## Pb2Si3C3Sn2 (R3m, No. 160)
DFT (LDA) results
density of states within about 0.2 eV of the Fermi level: 0.290 states/eV per atom

## RbAlPBr (Cc, No. 9), +0.5% biaxial strain parallel to (100)
vdW-DF-C09 results
computed smallest direct gap: 2.041 eV

## B3NP2 (Imm2), +3% biaxial strain in the (100) plane
DFT-PBEsol results
lattice constant a: 2.972 Å
lattice constant b: 9.282 Å
lattice constant c: 4.362 Å
density: 2.992 g/cm³
mean distance to the nearest neighbour: 1.742 Å
shortest distance from N to its first shell of neighbours: 1.611 Å

## magnesium germanium nitride (P3m1, No. 156), -0.8% strain applied along the [0001] axis
DFT-PBE results
lattice constant a: 3.250 Å
lattice constant c: 5.374 Å
density: 4.221 g/cm³
mean distance to the nearest neighbour: 1.897 Å
mean transverse strain: 0.156 %
expt.: unstrained MgGeN2 (Pna21): density = 4.41 g/cm³ (X-ray density, X-ray powder diffraction)

## Zn3InAlO6 (R3m, No. 160)
SevenNet-0 (machine-learned potential) results
volume: 12 Å³/atom

## SrRu2GeO6 (P4/mmm, No. 123), external pressure of 2 GPa
WC results
computed band gap: 0.0 eV

## aluminium phosphate (I-4, No. 82), (001) biaxial strain, ε∥ = -2.25%, ε⊥ = 0
DFT-PBEsol results
lowest optical phonon at the zone centre (negative if imaginary): 131.6 cm⁻¹

## CdZn2S3 (P3m1), +1.6% biaxial strain in the (0001) plane
HSE06@PBE results
computed smallest direct gap: 2.522 eV

## Tl2NiPbTe4 (I-42m, No. 121)
PET-OMat-S (machine-learned potential) results
remark: without LO-TO splitting
highest zone-center phonon: 213 cm-1

## GeSi2C2Sn (P3m1, No. 156)
DFT (r2SCAN) results
remark: doubtful: it includes the strain energy of another functional's geometry
formation energy: 0.1 eV/atom

## AgAu2 (Immm, No. 71), -3% biaxial strain parallel to (001)
DFT (LDA) results
remark: without LO-TO splitting
highest zone-center phonon: 170 cm-1

## TiTaNbRu3 (Pmm2, No. 25)
PET-OMAD-S (machine-learned potential) results
remark: without LO-TO splitting
highest zone-center phonon: 290 cm-1

## Ag3Au3Sn2 (R-3m, No. 166)
PET-OMat-S (machine-learned potential) results
lowest optical phonon at the zone centre (negative if imaginary): 20.36 cm⁻¹

## ordered In0.5Ga0.5N (P-4m2, No. 115)
PBE+D3(BJ) results
computed band gap: 0.3 eV
expt.: In0.5Ga0.5N (alloy, wurtzite, P63mc): band gap = 1.75 eV (film, 295 K, optical absorption)

## beta-chromium(III) phosphate (Cmcm, No. 63), -1.5% biaxial strain parallel to (001)
DFT-PBEsol results
remark: not the ground state
hole mass (harmonic mean over directions): 2.284 m_e
largest spin moment on one atom: 2.794 μB
energy relative to the unstrained cell: 4.646 meV/atom
mean in-plane stress, positive in tension: -4.526 GPa
expt.: unstrained CrPO4 (Cmcm): ordered moment = 2.55 μB (for Cr, 5 K, powder neutron diffraction)

## ZrAu2 (I4/mmm, No. 139)
DFT-PBE results
remark: doubtful: it includes the strain energy of another functional's geometry
formation energy: -0.5 eV/atom